First-principles data

* wolframite-type MgMoO4 (space group P2/c): PET-OMAD-S (machine-learned potential) volume 10.9 Å³ per atom; vs experiment: MgMoO4 (C2/m): volume 13.23 Å³/atom (293 K, diffraction)
* MgGeN2 (space group I-42d): PET-OMAD-S (machine-learned potential) volume 11.8 Å³ per atom
* RbK2ReO4 (space group I-4): DFT (PBEsol) volume 19.2 Å³ per atom
* Sc3BiSbTe (space group C2/c): HSE06 hybrid DFT volume 25.7 Å³ per atom
* Zn2SSe (space group P-4m2): HSE12 volume 21.4 Å³ per atom
* BaScTe3 (space group C2/m): DFT (PBEsol) volume 35.2 Å³ per atom
* SnSiGe2 (space group Pmc21): PBEsol+SOC volume 24.8 Å³ per atom
* ZrTi2Ga4 (space group I4/mmm): AM05 volume 16.2 Å³ per atom
* Ge7Sn9 (space group P3m1): DFT (PBEsol) volume 29.4 Å³ per atom
* In5P2As3 (space group I-4m2): r2SCAN meta-GGA volume 27.4 Å³ per atom
* SrRuP (space group P4/nmm): HSE06 hybrid DFT volume 24.3 Å³ per atom
* KAgC2 (space group P4/mmm), (110) in-plane biaxial strain of -2.25%: PET-OMat-S (machine-learned potential) volume 24.2 Å³ per atom
* Al3GaSnAs2Se (space group Cm): r2SCAN meta-GGA volume 24.9 Å³ per atom
* Na2HgO2 (space group I4/mmm), -1.5% axial strain in the [100] direction: DFT (PBEsol) volume 15.3 Å³ per atom; vs experiment: unstrained Na2HgO2 (I4/mmm): volume 15.58 Å³/atom (diffraction)
* Ti2PdAg (space group Fm-3m): r2SCAN meta-GGA volume 16.7 Å³ per atom
* SiTe2 (space group Ibam): r²SCAN+D3(BJ) volume 34.7 Å³ per atom
* InCu3O2 (space group R-3m): MACE-MPA-0 (machine-learned potential) volume 16.0 Å³ per atom
* AuGaTe2 (space group I-42d): r2SCAN meta-GGA volume 30.1 Å³ per atom
* HfPdGa2 (space group P4/mmm): r2SCAN meta-GGA volume 16.4 Å³ per atom
* inverse Heusler Fe2NiGa: PET-OMat-S (machine-learned potential) volume 11.9 Å³ per atom; vs experiment: Fe2NiGa (Fm-3m): volume 12.07 Å³/atom (diffraction)
* Cu8Ga (space group I4/mmm): HSE06 hybrid DFT volume 12.3 Å³ per atom
* Ni5SiAs (space group P4/mmm), +1% uniaxial strain along [001]: SCAN+rVV10 volume 11.3 Å³ per atom
* Pb2CdS2Se (space group P-3m1): DFT (PBEsol) volume 24.4 Å³ per atom
* Y2ScInO (space group P4/mmm): OFR2 volume 20.0 Å³ per atom
* ZnMoO4 (space group P2/c), +1.5% axial strain in the [001] direction: HSE06 hybrid DFT volume 11.0 Å³ per atom; vs experiment: unstrained ZnMoO4 (P-1): volume 14.27 Å³/atom (diffraction)
* Ca2TaO4 (space group I4/mmm), at 2 GPa: HSE06 hybrid DFT volume 13.3 Å³ per atom
* CsNbCl6 (space group R-3), under an applied pressure of 4 GPa: DFT (PBEsol) volume 23.6 Å³ per atom
* AlSbO4 (space group I-4): r2SCAN meta-GGA volume 19.1 Å³ per atom
* ZrGeO4 (space group Cmmm): r2SCAN meta-GGA volume 11.1 Å³ per atom; vs experiment: ZrGeO4 (I41/a): volume 10.41 Å³/atom (diffraction)
* Li2CaSnTe2Se2 (space group Fmm2): DFT (PBEsol) volume 25.3 Å³ per atom
* LaZrZn2Sb2 (space group P-3m1): r²SCAN+SOC volume 23.5 Å³ per atom
* CsBeAs (space group P-6m2): DFT (PBEsol) volume 25.5 Å³ per atom